Calculated properties

As measured, ZnTe (F-43m) has a band gap of 2.28 eV (298 K). cubic ZnTe was studied in r²SCAN, where its calculated bandgap energy equals 1.79 eV. In the lab, CdCl2 (R-3m) shows a band gap of 6.4 eV (single crystal, near-normal-incidence reflectance). CdCl2 (space group R-3m) was studied in LDA (VWN), where its calculated bandgap energy equals 3.09 eV. The (10-10) surface of CaGe2 (space group P63mc) (13.8 Å film) was studied in PBEsol, where its calculated bandgap energy equals 0.00 eV. In the lab, bulk CuLaOSe (ZrCuSiAs type, P4/nmm) shows a band gap of 2.8 eV. tetragonal CuLaOSe(100) (space group P4/nmm) (8.0 Å slab) was studied in PBEsol, where its calculated bandgap energy equals 1.40 eV. In experiments on AlN (phase not stated), the band gap is 6.08 eV (2 K, strain-free, from free exciton energies). Within PBE, layered hexagonal AlN(101̄0) (space group P6₃/mmc) (17.2 Å slab) is found to have a calculated bandgap energy of 1.88 eV. monoclinic Al₃PAs₂(010) (space group Cc) (6.0 Å slab) was studied in HSE06@PBE, where its calculated bandgap energy equals 0.85 eV. Within LDA, a nanosheet of monoclinic cadmium tin oxide (CdSn₅O₆) (space group Pm) (1-layer) is found to have a calculated bandgap energy of 1.59 eV. Within HSEsol, rhombohedral HgCdSSe(112̄0) (space group R3m) (4.2 Å slab) is found to have a calculated bandgap energy of 2.45 eV. trigonal Ba₂OS(112̄0) (space group P3m1) (6.9 Å slab) was studied in LDA, where its calculated bandgap energy equals 1.96 eV. In the lab, MoSSe (P3m1) shows an optical gap of 1.78 eV (film, 1 layer, 0 K, photoluminescence of the neutral exciton). A sheet of MoSSe (space group P-3m1) (3 layers) was studied in HSE03, where its calculated bandgap energy equals 1.11 eV. monoclinic Zn₅CdS₄TeSe (space group Cm) was studied in PBEsol, where its calculated bandgap energy equals 0.92 eV. Measurements on bulk SrNi2Ge2 (ThCr2Si2 type, I4/mmm) find a band gap of 0 eV (a metal, no gap). Within PBEsol, the (100) surface plane of tetragonal strontium nickel germanide (SrNi₂Ge₂) (space group I4/mmm) (8.4 Å slab) is found to have a calculated bandgap energy of 0.00 eV. Within r²SCAN, the (010) surface plane of monoclinic scandium aluminum indium nitride (Sc₂AlIn₃N₆) (space group C2/m) (9.5 Å slab) is found to have a calculated bandgap energy of 0.88 eV. Within HSE06@PBE, the (100) surface plane of monoclinic gallium aluminum antimonide (Ga₂Al₃Sb₅) (space group C2) (19.4 Å slab) is found to have a calculated bandgap energy of 0.91 eV. In the lab, bulk NaCl (Fm-3m) shows a band gap of 8.75 eV. rock-salt NaCl(110) (space group Fm3̄m) (6.0 Å slab) was studied in HSE06@PBE, where its calculated bandgap energy equals 5.29 eV. When In0.5Ga0.5N (alloy, wurtzite, P63mc) is measured, the band gap is 1.75 eV (film, 295 K, optical absorption). Within PBEsol, the (010) surface of InGaN2 (space group Cm) (6.7 Å film) is found to have a calculated bandgap energy of 0.91 eV. Within rVV10, monoclinic SnGeSi (space group Cm) is found to have a calculated bandgap energy of 0.00 eV. triclinic ZrGeSi₂N₄O₂ (space group P1) was studied in mBJ, where its calculated bandgap energy equals 4.32 eV. Experimentally, bulk CdAg (Pm-3m) has a band gap of 0 eV (metallic, no gap). B2 CdAg(110) (9.4 Å slab) was studied in r2SCAN+D3(BJ), where its calculated bandgap energy equals 0.00 eV. Within r2SCAN0, MgCdSnGeO6 (space group R3) is found to have a calculated bandgap energy of 4.87 eV. Within PBE, tetragonal scandium indium nitride (ScInN₂) (space group P4/mmm) is found to have a calculated bandgap energy of 0.41 eV. Within HSE06@PBE, the (112̄0) surface plane of rhombohedral magnesium cadmium telluride (MgCdTe₂) (space group R3m) (9.3 Å slab) is found to have a calculated bandgap energy of 2.52 eV. orthorhombic GeSi₅ (space group Imm2) was studied in GFN1-xTB (tight binding), where its calculated bandgap energy equals 0.43 eV. monoclinic yttrium aluminum nitride (YAl₂N₃) (space group P2₁/m) was studied in HSE06@PBE, where its calculated bandgap energy equals 2.76 eV.